Within MACE-MPA-0 (machine-learned potential), tetragonal LiAgZnGeTe4 in I-4, No. 82 is found to have a transverse wave speed cT in a polycrystalline solid of 1.461 km/s and a θD from elastic constants of 155.5 K. Within PET-MAD-S 1.6 (machine-learned potential), orthorhombic ordered Ti2Mg0.5Cd0.5 in Cmmm, No. 65 is found to have a max. Γ phonon freq. (computed cell) of 283.6 1/cm and an enthalpy of mixing ΔH_mix from the I4/mmm end members Ti2Mg and Ti2Cd of -33.57 meV per atom. tetragonal ordered Cd0.25Zn0.75Se in P-4m2, No. 115 ((110)-plane biaxial strain: +1.5%, cell clamped out of plane) was studied in DFT-HSE06, where its calculated lowest direct band-gap energy E_dir equals 1.861 eV, its strain energy equals 4.301 meV per atom and its average in-plane stress (tensile positive) equals 1.813 GPa. When Cd0.25Zn0.75Se (alloy, F-43m) is measured, the band gap is 2.46 eV (film, 15 K, photoluminescence). orthorhombic YGeNO2 in Imma, No. 74 was studied in DFT-r2SCAN, where its V/N equals 10.7 Å³ per atom. Within DFT-r2SCAN, orthorhombic Sr2IrCuN2 in Pmmm, No. 47 (fixed Ca2IrCuN2 cell) (remark: without LO-TO splitting) is found to have an ω_max(Γ) of 938 1/cm. Within r²SCAN+D3(BJ), trigonal In2Al4N3As3 in P3m1, No. 156 is found to have a V/N of 17.7 Å³ per atom. tetragonal CsNaOsO4 in I-4, No. 82 (biaxially strained by -1.5% in the (100) plane) was studied in DFT-PBEsol, where its V/N equals 22.6 Å³ per atom. Within DFT-r2SCAN, trigonal SrSc2ZrO6 in P-3m1, No. 164 (remark: doubtful: two programs disagree under PBEsol) is found to have an average Grüneisen parameter at 300 K of 1.553. tetragonal Hg2SnSiP4 in I-4, No. 82 was studied in PBEsol+D3, where its electron effective mass equals 0.06 m₀. Within SevenNet-0 (machine-learned potential), Y3O in P6322 is found to have a V/N of 23.0 Å³ per atom. Within DFT-HSE06, Ti2CSi MAX phase (biaxially strained by +0.5% in the (0001) plane) is found to have a lowest q = 0 optical phonon frequency ν_opt (minus sign if imaginary) of 122.8 1/cm. Within DFT-HSE06, monoclinic AgTl2TaO4 in Cm, No. 8 (fixed KTl2TaO4 cell) (remark: without LO-TO splitting) is found to have an ω_max(Γ) of 830 1/cm. monoclinic CsCdInBr2Cl4 in C2, No. 5 (fixed CsZnInBr2Cl4 cell) was studied in DFT-HSE06, where its calculated lowest direct band-gap energy E_dir equals 4.642 eV. Within PET-OMAD-S (machine-learned potential), monoclinic copper scandium oxide (CuScO2) in C2/m, No. 12 is found to have a compression modulus of 143 GPa. rhombohedral PtAgCu3 in R3m, No. 160 (fixed NiAgCu3 cell) was studied in DFT-r2SCAN (remark: without LO-TO splitting), where its ω_max(Γ) equals 295 1/cm. trigonal Hg2ZnSSe2 in P3m1, No. 156 was studied in DFT-r2SCAN (remark: without LO-TO splitting), where its ω_max(Γ) equals 314 1/cm. trigonal caesium hexafluorohafnate (Cs2HfF6) in P-3m1, No. 164 (fixed Fr2HfF6 cell) was studied in r²SCAN-L, where its calculated energy gap equals 7.60 eV. Within PET-MAD-S 1.6 (machine-learned potential), orthorhombic CaSiPAs in I212121, No. 24 is found to have a V/N of 22.9 Å³ per atom. Within rVV10, ScSbSe3 in P21/m (+2% uniaxial strain along [100], other dimensions held) is found to have a calculated energy gap of 0.69 eV. Within DFT (LDA), trigonal Ti3Sn2S5Se5 in P3m1, No. 156 is found to have a DOS within ~0.4 eV of EF of 0.303 states/eV per atom. YScAg4 in C2/m (+1.5% biaxial strain in the (010) plane, other dimensions held) was studied in DFT-r2SCAN (remark: without LO-TO splitting), where its ω_max(Γ) equals 209 1/cm. orthorhombic MnOs2Al3 in Cmmm, No. 65 was studied in DFT-PBEsol, where its ΔHf equals -0.33 eV per atom. trigonal MgYAlSn2 in P3m1, No. 156 was studied in DFT-HSE06, where its calculated energy gap equals 0.00 eV. Within DFT-HSE06, monoclinic Cd3ZnS3Te in Pm, No. 6 ((010)-plane biaxial strain: +1%, cell clamped out of plane) is found to have a calculated lowest direct band-gap energy E_dir of 1.584 eV, a strain energy of 2.042 meV per atom and an average in-plane stress (tensile positive) of 1.221 GPa.